Simulation summary

formula, space group, system, measured, functional, remark, result
TlBO2, R-3, -, TlBO2 (P41): volume = 15.91 Å³/atom (diffraction), r2SCAN meta-GGA, -, mean atomic volume 17 Å3/atom
NaScTi2Se2S4, C2/m, -, -, r2SCAN+rVV10, -, bulk modulus K 34 GPa
Ag20Bi3RuF32, I-4, -, -, HSEsol, the magnetic order is undecided, total magnetic moment per atom 0.1 μB/atom
Mn12In4B3, Im-3m, -, -, r2SCAN meta-GGA, -, maximum local magnetic moment 3.35 Bohr magnetons; saturation magnetisation μ_0M_s 1.72 T; absolute value of the spin polarization at EF 33 %; FM stabilisation energy against the most favourable competing order 33 meV per magnetic atom
rock-salt PrN, Fm-3m, no spin, "PrN (rock salt, Fm-3m): formation enthalpy = -1.69 eV/atom", r2SCAN meta-GGA, -, heat of formation -1.5 eV/atom
Mn6Co13, R-3, -, -, r2SCAN meta-GGA, -, mean atomic volume 12 Å3/atom
Rb2SrTaO3F3, R3m, -, -, a fit to the RPA's screening (on r2SCAN's bands), -, range-separation parameter 1.37 Å⁻¹
NaCa5Nb6O19, P2_1, -, -, r2SCAN meta-GGA, -, mean atomic volume 13 Å3/atom
RuBi2, Pnnm, (120) surface, -, r2SCAN+rVV10, -, surface energy 1.2 J/m^2
Ta3Ag2Au2, I4/mmm, -, -, r2SCAN meta-GGA, -, mean atomic volume 18 Å3/atom
TlSc13Te20, C2/m, -, -, r2SCAN+rVV10, -, rigidity modulus 17 GPa; E 41 GPa
Cs3BS3, P2_1/c, -, -, HSE06 hybrid DFT, -, calculated direct band gap 3.64 eV; calculated SOC-corrected band gap 3.59 eV